Calculated properties

According to WC, Sn1 V1 (space group No. 166) has a N(E) within ~0.2 eV of EF of 1.291 states/eV per atom and an average vF of 2.823 10⁵ m/s.

At the hybrid DFT (HSE06) level, Cd1 Hg4 Se3 Te2 (space group No. 44) (+1.6% isotropic strain within the (001) plane) shows an atomic volume of 32.0 Å³ per atom.

At the rev-vdW-DF2 level, SiO2 (space group P6322) shows an atomic volume of 15.4 Å³ per atom. Experimentally, SiO2 (P3221) has a volume of 12.57 Å³/atom (diffraction).

According to PET-MAD-S 1.6 (machine-learned potential), Pb3 Se4 Sn2 Te1 (space group No. 160) (+6.75% [0001]/[1-100] shear strain) has a lowest optical-branch frequency at the BZ center (negative for an imaginary mode) of 25.69 1/cm.

According to DFT (r2SCAN), Bi1 I2 La1 O2 (space group No. 99) has an average electron effective mass of 0.27 m_0.

At the DFT (r2SCAN) level, HfTi3O8 (space group C222) shows a formation energy from the elements of -3.42 eV atom⁻¹.

At the hybrid DFT (HSE06) level, As1 Ca1 Cu1 (space group No. 194) (remark: doubtful) shows a calculated band-gap energy of 0.63 eV.

At the DFT-PBEsol level, cubic antiperovskite Ni3InC shows a VRH Poisson's ratio of 0.338, a polycrystalline longitudinal elastic wave velocity vl of 5.923 km/s, a S-wave velocity of the polycrystalline material of 2.929 km/s and a Debye temperature from elastic constants of 438.1 K.

According to DFT-PBEsol, Ag2 As1 O6 Ta1 (space group No. 2) (keeping the Ag2VAsO6 lattice) (remark: without LO-TO splitting) has a maximum zone-center phonon frequency (no LO-TO splitting) of 923 1/cm.

According to MACE-MPA-0 (machine-learned potential), SiGe3O8 (space group P-4) (+2.4% biaxial strain in the (001) plane) has a lowest optical-branch frequency at the BZ center (negative for an imaginary mode) of 35.14 1/cm.

According to SevenNet-0 (machine-learned potential), Ba1 Bi2 Ca1 I2 O4 (space group No. 38) (+2% isotropic strain within the (001) plane) has an atomic volume of 25.0 Å³ per atom.

At the DFT-PBEsol level, P1 Ru1 Sr1 (space group No. 129) shows a ρλ perpendicular to the c-axis of 20.30 10⁻¹⁶ Ω m², a ρλ along the c-axis of 24.69 10⁻¹⁶ Ω m², a VRH Poisson's ratio of 0.201, a polycrystalline longitudinal elastic wave velocity vl of 4.106 km/s, a S-wave velocity of the polycrystalline material of 2.511 km/s and a Debye temperature from elastic constants of 288.5 K.

According to DFT-PBEsol, Cl6 Rb3 Y1 (space group No. 148) (remark: without LO-TO splitting) has a maximum zone-center phonon frequency (no LO-TO splitting) of 262 1/cm.

At the DFT-PBEsol level, Al4 Co1 Pt2 (space group No. 166) (-1.2% isotropic strain within the (0001) plane) shows a lowest optical-branch frequency at the BZ center (negative for an imaginary mode) of 85.56 1/cm.

According to hybrid DFT (HSE06), I1 La1 O4 Sc2 (space group No. 123) has a formation energy from the elements of -3.17 eV atom⁻¹.

At the DFT-PBEsol level, Pt1 Ti2 W1 (space group No. 225) (keeping the Ti2WCu lattice) shows a N(E) within ~0.2 eV of EF of 0.307 states/eV per atom, a ħω_p (directional average) of 3.241 eV and a ρ0λ averaged over transport directions of 22.40 10⁻¹⁶ Ω m².

At the DFT (r2SCAN) level, LiBaSeH (space group P4/nmm) shows a formation energy from the elements of -1.27 eV atom⁻¹.

At the hybrid DFT (HSE06) level, C1 Sn7 (space group No. 25) (uniaxial strain ε = +1.5% along [001]) shows a calculated band-gap energy of 0.00 eV.

At the hybrid DFT (HSE06) level, hexagonal magnesium boronitride shows a unit cell dimension a of 3.530 Å, a unit-cell edge length c of 16.03 Å, a density of 2.414 g/cm^3, an average nearest-neighbour interatomic distance of 1.737 Å, a minimum first-shell distance around B of 1.337 Å and a longest B–neighbour distance in the first coordination sphere of 1.337 Å. In experiments on Mg3BN3 (P63/mmc), a = 3.545, c = 16.035 Å (diffraction) and the density is 2.4 g/cm³ (hexagonal, Mg3BN3(I), low-pressure phase, calculated from lattice parameters).

According to DFT-PBEsol, CaHfO3 (calcium hafnium oxide) (space group No. 148) has an atomic volume of 13.3 Å³ per atom.

At the DFT-PBEsol level, Ir1 Y1 (space group No. 194) (remark: doubtful) shows a free-carrier plasma energy in the ab plane of 3.639 eV.

According to hybrid DFT (HSE06), Si1 Sn1 (space group No. 186) (-1.5% isotropic strain within the (0001) plane) has a calculated Eg (direct) of 1.175 eV, an E(ε) − E(0) of 6.126 meV per atom and an average in-plane stress (tensile positive) of -2.471 GPa.

According to DFT (r2SCAN), Al1 Nb1 Ni2 (space group No. 123) (remark: doubtful) has a ħω_p,c of 4.965 eV.

At the DFT-PBEsol level, B6 Sc1 V2 (space group No. 191) shows an incompressibility of 261 GPa.